Compound	Symmetry	Functional	Result	measured
Ba3GeSn2O9	P-3m1	DFT-PBEsol	G_Hill 101.9 GPa; VRH Young's modulus 250.8 GPa; elastic stiffness constant C11 295.7 GPa; elastic stiffness constant C12 88.96 GPa; elastic stiffness constant C13 81.97 GPa	-
LiSrIrH6	F-43m	DFT (LDA)	G_Hill 18.53 GPa; VRH Young's modulus 49.38 GPa; elastic stiffness constant C11 87.24 GPa; elastic stiffness constant C12 29.97 GPa; elastic stiffness constant C44 13.75 GPa	-
Mg3Zn2Se5	C2/m	MACE-MPA-0 (machine-learned potential)	G_Hill 38.17 GPa; VRH Young's modulus 95.80 GPa; Poisson's ratio (Voigt–Reuss–Hill average) 0.255; longitudinal wave velocity of the polycrystalline aggregate 4.859 km s⁻¹; isotropic aggregate VS 2.786 km s⁻¹; Debye temperature derived from elastic moduli 338.3 K	-
Cd4S3Te	P3m1	DFT-PBEsol	G_Hill 15.50 GPa; VRH Young's modulus 42.43 GPa; elastic stiffness constant C11 76.07 GPa; elastic stiffness constant C12 46.40 GPa; elastic stiffness constant C13 38.50 GPa; elastic stiffness constant C33 87.51 GPa	-
Nb3Co2Al3	P-62m	PET-OMat-S (machine-learned potential)	G_Hill 41.61 GPa; VRH Young's modulus 114.6 GPa; elastic stiffness constant C11 229.9 GPa; elastic stiffness constant C12 97.08 GPa; elastic stiffness constant C13 140.4 GPa; elastic stiffness constant C33 177.8 GPa	-
Fe5Sn	Cmmm	PET-OMat-S (machine-learned potential)	G_Hill 56.56 GPa; VRH Young's modulus 145.4 GPa; Poisson's ratio (Voigt–Reuss–Hill average) 0.286; longitudinal wave velocity of the polycrystalline aggregate 4.745 km s⁻¹; isotropic aggregate VS 2.599 km s⁻¹; Debye temperature derived from elastic moduli 365.5 K	-
LaCuNiP2	I-4m2	MACE-MPA-0 (machine-learned potential)	G_Hill 49.37 GPa; VRH Young's modulus 127.8 GPa; elastic stiffness constant C11 218.0 GPa; elastic stiffness constant C12 55.83 GPa; elastic stiffness constant C13 85.55 GPa; elastic stiffness constant C33 99.98 GPa	-
TlAlPAs	P-4m2	PET-OMAD-S (machine-learned potential)	G_Hill 27.38 GPa; VRH Young's modulus 71.64 GPa; elastic stiffness constant C11 105.2 GPa; elastic stiffness constant C12 32.06 GPa; elastic stiffness constant C13 49.94 GPa; elastic stiffness constant C33 86.03 GPa	-
SnZnSe2	R3m	DFT (LDA)	G_Hill 17.27 GPa; VRH Young's modulus 43.96 GPa; elastic stiffness constant C11 78.72 GPa; elastic stiffness constant C12 26.95 GPa; elastic stiffness constant C13 14.48 GPa	-
In2CrN3	C2/m	DFT-r2SCAN	G_Hill 121.4 GPa; VRH Young's modulus 303.7 GPa; maximum phonon frequency at Γ (simulation cell) 640.2 1/cm; highest spin magnetic moment among all atomic sites 2.764 Bohr magnetons; Poisson's ratio (Voigt–Reuss–Hill average) 0.251; longitudinal wave velocity of the polycrystalline aggregate 6.854 km s⁻¹	-
rutile magnesium fluoride	P42/mnm	DFT-PBEsol	G_Hill 51.94 GPa; VRH Young's modulus 133.1 GPa; elastic stiffness constant C11 137.3 GPa; elastic stiffness constant C12 91.68 GPa; elastic stiffness constant C13 64.43 GPa	shear modulus 54.5 GPa (polycrystal), Young's modulus 139 GPa, C11 137 GPa (tetragonal, single crystal, 298 K), C12 90 GPa (298 K, ultrasonic pulse superposition), C13 62 GPa (single crystal)
In5AlN5As	P3m1	PET-OMAD-S (machine-learned potential)	G_Hill 27.41 GPa; VRH Young's modulus 76.09 GPa; elastic stiffness constant C11 156.4 GPa; elastic stiffness constant C12 89.46 GPa; elastic stiffness constant C13 83.97 GPa; elastic stiffness constant C33 195.5 GPa	-